DFT results

Crystal	Symmetry	Case	Theory	Remark	Result	observed
trigonal BaCdAlSi$_{2}$ (barium cadmium aluminum silicide)	P3m1	-	PBE+D3(BJ)	-	density of states within about 0.2 eV of the Fermi level 0.466 states/eV per atom	-
marcasite-type RuP2	Pnnm	at 4 GPa	PBEsol	-	volume 14 Å³ per atom	RuP2 (Pnnm) at ambient pressure: volume = 14.42 Å³/atom (diffraction)
MgC2	I4/mmm	-	PBEsol	without LO-TO splitting	highest zone-center phonon 1885 cm⁻¹	-
tetragonal TeSe	P4/mmm	-0.75% uniaxial deformation along [110]	PET-OMAD-S (machine-learned potential)	-	volume 26 Å³ per atom	-
rhombohedral BeZnS$_{2}$ (beryllium zinc sulfide)	R3m	(0001)-plane biaxial strain: +3%	PBE+U	-	volume 18 Å³ per atom	-
orthorhombic Dy$_{2}$Gd$_{2}$Ni$_{13}$B$_{4}$ (dysprosium gadolinium nickel boride)	Cmmm	-	PBE+U	-	volume 14 Å³ per atom	-
MgHfSi2O7	C2	+1.2% biaxial strain in the (010) plane	PBE	-	electron effective mass 0.56 electron masses	-
hexagonal ordered NiSe$_{0.25}$Te$_{0.75}$	P-6m2	-	MACE-MPA-0 (machine-learned potential)	-	lowest optical phonon at the zone centre (negative if imaginary) 41.66 cm⁻¹	-